Simulation summary

Crystal & Symmetry & Case & Functional & Remark & Result & measured \\
\hline
δ-TaN & Fm-3m & - & GGA-PBEsol & doubtful & near-Fermi-level density of states (DOS, window half-width ≈ 0.2 eV) 0.367 states/eV per atom & - \\
InGaAl2AsP2Sb & Pm & - & WC & doubtful: the gap is so narrow that the bands may be inverted & conduction-band effective mass 0.12 mₑ & - \\
tetragonal ZrO2 & P4_2/nmc & - & AM05 & doubtful & directional harmonic mean hole mass ⟨1/mh*⟩⁻¹ 1.536 mₑ & - \\
CsRbAgInCl6 & F-43m & - & PET-MAD-S 1.6 (machine-learned potential) & - & formation energy from the elements -1.7 eV atom⁻¹ & - \\
tetragonal Al2Fe3Mo3C2 & P-4m2 & at 8 GPa & GGA-PBE & - & volume per atom 12 Å3/atom & - \\
orthorhombic Sn2ZnMgH6 & Amm2 & - & PW91 & doubtful: it includes the strain energy of another functional's geometry & formation energy from the elements 0.3 eV atom⁻¹ & - \\
rhombohedral Al2Mo3Nb3 & R32 & - & rSCAN & - & near-Fermi-level density of states (DOS, window half-width ≈ 0.2 eV) 0.903 states/eV per atom & - \\
ZnPb3 & P63/mmc & - & SevenNet-l3i5 (machine-learned potential) & - & volume per atom 29 Å3/atom & - \\
LiAg7O4 & C2/m & - & GGA-PBEsol & - & volume per atom 17 Å3/atom & - \\
rock-salt LaN & Fm-3m & - & GGA-PBEsol & - & arithmetic mean of the Voigt and Reuss shear moduli 69.43 GPa; Young's modulus (Voigt–Reuss–Hill average) 176.8 GPa; second-order elastic constant C11 221.9 GPa; second-order elastic constant C12 84.23 GPa; second-order elastic constant C44 69.83 GPa; νH 0.274 & - \\
orthorhombic ordered Ge1.5Si1.5N4 & Imm2 & -2.25% biaxial strain in the (001) plane & PBE0@PBE & - & calculated bandgap 4.0 eV & - \\
rock salt LaTe & Fm-3m & -1.5% biaxial strain in the (110) plane & WC & - & volume per atom 33 Å3/atom & unstrained LaTe (Fm-3m): volume 32.91 Å³/atom (diffraction) \\
monoclinic MoHfSe5 & Pm & at 2.5 GPa & GGA-PBE & - & near-Fermi-level density of states (DOS, window half-width ≈ 0.4 eV) 0.421 states/eV per atom & - \\
hexagonal CrSi2 & - & - & HSE06 hybrid DFT & - & calculated Eg (direct) 1.592 eV & smallest direct gap 0.67 eV (optical absorption) \\
hexagonal ReSSe & P-6m2 & - & GGA-PBEsol & doubtful: it includes the strain energy of another functional's geometry & formation energy from the elements -0.2 eV atom⁻¹ & - \\
InAlPAs & P3m1 & -1% biaxial strain in the (0001) plane & GW (G0W0 from PBE) & - & calculated Eg (direct) 1.980 eV & - \\
tetragonal NbLaO4 & P-4m2 & - & B3LYP & - & calculated bandgap 3.0 eV & NbLaO4 (C2/c): optical gap 4.35 eV (from a fit that allows for excitons, at an unstated temperature, by diffuse reflectance, on a powder) \\
SnSe2 & - & sheet & HSE06 hybrid DFT & - & calculated Eg (direct) 1.864 eV & - \\
WNbS4 & - & freestanding sheet, +2% uniaxial strain in its plane, at right angles to a shortest lattice vector & DFT-LDA & - & work function φ 6.2 eV & - \\
SnTaSe2S2 & - & freestanding sheet & GGA-PBEsol & - & formation energy from the elements -0.6 eV atom⁻¹ & - \\
monoclinic Hf3CN2 & C2/m & - & LAK & - & near-Fermi-level density of states (DOS, window half-width ≈ 0.4 eV) 0.229 states/eV per atom & - \\
δ-WN & - & - & GGA-PBE & - & lowest optical-branch frequency at the BZ center (negative for an imaginary mode) 451.4 cm⁻¹ & - \\
triclinic AlGa2InSb4 & P1 & P1 order with 60% unlike pairs & GGA-PBE & - & formation energy from the elements -0.1 eV atom⁻¹ & - \\
B2 TiIr & - & - & PW91 & doubtful: the cell is unstable against strain in DFT & second-order elastic constant C11 64.86 GPa; second-order elastic constant C12 312.9 GPa; second-order elastic constant C44 82.40 GPa & - \\